DFT results

Within optB88-vdW, C6H6Cl6FeO9Ru2 (space group P-1) (at 1.5 gigapascals) is found to have a highest spin moment of any atom of 3.516 Bohr magnetons.

Co3Fe2IrTi6 (space group I4mm) (ε_biax = -4.5% in the (110) plane) was studied in rev-vdW-DF2, where its net magnetic moment μ equals 0.0 μB/atom.

O2S (space group Aea2) was studied in TASK, where its computed direct band gap equals 4.153 eV.

Within HISS, Co2FeMnPd8 (space group P-31m) is found to have a net magnetic moment μ of 1.1 μB/atom.

C5Ge6Si5 (space group Cm) (at 6 gigapascals) was studied in PBEsol, where its maximum first-shell bond length around silicon equals 1.926 Å and its relative volume variation equals -5.007 %.

IrNi2Si4 (space group R-3m) was studied in r²SCAN, where its crystal density equals 7.426 g/cm3, its mean NN distance equals 2.349 Å, its unit-cell parameter a equals 3.631 Å, its c equals 24.79 Å and its mean bond length between the Ir site and its 8 nearest neighbours equals 2.487 Å.

beta-W (-1.5% uniaxial strain parallel to [110]) was studied in LAK (remark: doubtful), where its average DOS within approximately ±0.2 eV of the Fermi level equals 0.289 states/eV per atom.

WAu4 (space group I4/mmm) was studied in PBEsol+SOC (remark: doubtful), where its average DOS within approximately ±0.2 eV of the Fermi level equals 0.516 states/eV per atom.

Within HSE06, Cu2LuMg (space group Amm2) is found to have a computed energy gap of 0.0 eV.

Within r²SCAN, La2MgSe6Si (space group R-3) is found to have a formation energy per atom of -1.4 eV/atom.

CuOPTh (space group P4/nmm) (ε_biax = -1% in the (110) plane) was studied in GAM, where its average DOS within approximately ±0.2 eV of the Fermi level equals 0.064 states/eV per atom, its strain-induced change in total energy equals 2.796 meV per atom and its direction-averaged in-plane stress σ_ip (positive for tension) equals -2.430 GPa.

Within MACE-MPA-0 (machine-learned potential), NbPdSi (space group Imma) (remark: without LO-TO splitting) is found to have a top zone-centre optical mode of 431 cm^-1.

Li2CdGeSe2Te2 (space group Fmm2) was studied in LDA, where its computed energy gap equals 0.4 eV.

Within MN15-L, Ag5Li3 (space group P4/mmm) (at 12 GPa) is found to have an average DOS within approximately ±0.2 eV of the Fermi level of 0.309 states/eV per atom.

Within WC, GaHfS2 (space group R-3m) is found to have an average DOS within approximately ±0.2 eV of the Fermi level of 0.453 states/eV per atom and a Fermi velocity averaged over the Fermi surface of 5.457 10⁵ m/s.

cubic double perovskite AlNbO6Sr2 (+2.4% uniaxial strain parallel to [111]) was studied in GLLB-SC (remark: doubtful: the result may have an error that comes from the set-up or the analysis), where its electron effective mass m* equals 1.19 m0.

Within PET-MAD-S 1.6 (machine-learned potential), Ni8Ti3Zr5 (space group I4/mmm) (+0.75% shear, axes [100] and [001]) is found to have a strain-induced change in total energy of 0.043 meV per atom and a shearing stress of 0.092 GPa.

Within r²SCAN+D3(BJ), SSb4Se3Te2 (space group R3m) is found to have an electron effective mass m* of 0.16 m0.

Within r²SCAN+SOC, NbSiV2 (space group Ama2) (ε_biax = -0.5% in the (100) plane) is found to have an average DOS within approximately ±0.2 eV of the Fermi level of 1.167 states/eV per atom, a strain-induced change in total energy of 0.423 meV per atom and a direction-averaged in-plane stress σ_ip (positive for tension) of -1.917 GPa.

Within TASK, C12H12N2Te2 (space group P-1) (at 4 gigapascals) is found to have a computed direct band gap of 1.647 eV.

Within PBEsol+D3, wurtzite AlAs (space group P63mc) (+1% uniaxial strain along [0001]) is found to have a V/N of 23 Å³ per atom. When unstrained AlAs (F-43m) is measured, the volume is 22.67 Å³/atom (diffraction).

Within PBEsol, CaGa4O7 (space group C2/c) (+2.4% uniaxial strain parallel to [100]) is found to have a computed energy gap of 2.7 eV.

Within r²SCAN, HgS3TeZn3 (space group R3m) is found to have a V/N of 23 Å³ per atom.

Within HSE06+D3, C18H10Cl2O2S2 (space group P2_1/c) is found to have a computed direct band gap of 1.956 eV.